DFT results

## Ga5PAs4 (space group I-4m2, No. 119)
PET-MAD-S 1.6 (machine-learned potential) results
remark: without LO-TO splitting
ω_max(Γ): 349 1/cm

## beta-CuPd, pressurized to 12 GPa
HSE06 hybrid DFT results
remark: without LO-TO splitting
ω_max(Γ): 238 1/cm

## Zn2Nb (space group Immm, No. 71), same cell size and shape as NbPd2
DFT (PBEsol) results
remark: without LO-TO splitting
ω_max(Γ): 217 1/cm

## Zn3CdMgS5 (space group R3m, No. 160)
DFT (PBEsol) results
remark: without LO-TO splitting
ω_max(Γ): 392 1/cm

## HfPd6Cd (space group P4/mmm), on the lattice of HfPd6In
PET-OMat-S (machine-learned potential) results
remark: without LO-TO splitting
ω_max(Γ): 187 1/cm

## alpha-PbO (space group P4/nmm, No. 129), +3% (110) biaxial strain, out-of-plane dimension fixed
r2SCAN+rVV10 results
remark: without LO-TO splitting
ω_max(Γ): 415 1/cm

## SnPb2Se3 (space group P21/m, No. 11)
DFT (PBEsol) results
remark: without LO-TO splitting
ω_max(Γ): 153 1/cm

## AlNb2SiGe (space group Imm2, No. 44)
HSE06 hybrid DFT results
remark: without LO-TO splitting
ω_max(Γ): 432 1/cm

## InScRbCsO4 (space group P2/m, No. 10), same cell size and shape as CsRbTlInO4
DFT (PBEsol) results
remark: without LO-TO splitting
ω_max(Γ): 454 1/cm

## A15 IrMo3, pressurized to 5 GPa
HSE06 hybrid DFT results
remark: without LO-TO splitting
ω_max(Γ): 225 1/cm

## InAgAuPd (space group I-4m2, No. 119)
HISS results
remark: without LO-TO splitting
ω_max(Γ): 163 1/cm

## MoTaS3Te (space group P3m1, No. 156), biaxial ε∥ = -1%, (0001) plane
r2SCAN+D3(BJ) results
remark: without LO-TO splitting
ω_max(Γ): 450 1/cm

## PbPd2Mn (space group Fm-3m, No. 225), biaxial ε∥ = +2.4%, (001) plane
DFT (PBEsol) results
remark: without LO-TO splitting
ω_max(Γ): 166 1/cm

## 3R-WS2 (space group R3m, No. 160), biaxial ε∥ = +3%, (0001) plane
r2SCAN+D3(BJ) results
remark: without LO-TO splitting
ω_max(Γ): 425 1/cm
expt.: unstrained WS2 (P63/mmc): highest zone-centre phonon 438.3 cm⁻¹ (powder, 300 K, infrared reflectance)

## BaNiO2 (space group Cmcm), +2.4% shear strain between [001] and [010]
HSE06 hybrid DFT results
remark: without LO-TO splitting
ω_max(Γ): 611 1/cm

## In4N2PSb (space group P3m1, No. 156), biaxial ε∥ = -1%, (0001) plane
GAM results
remark: without LO-TO splitting
ω_max(Γ): 467 1/cm